Calculated properties

crystal & symmetry & case & functional & Gibbs free energy relative to the stable Pourbaix phases at 0.34 V and pH 0 [eV per atom] & mole fraction of constituent elements other than O and H leached or evolved as gas at 0.34 V, pH 0 [%] & volume of oxygen-bearing solid decomposition products relative to the original volume at 0.34 V and pH 0 \\
\hline
FeIr4 & I4/m & pH: 0 & a Pourbaix diagram (r²SCAN, with tabulated energies of ions and oxides) & 0.32 & 20 & 0.0 \\
Zr2TiN & Immm & pH: 0 & a Pourbaix diagram (r²SCAN, with tabulated energies of ions and oxides) & 4.21 & 50 & 1.0 \\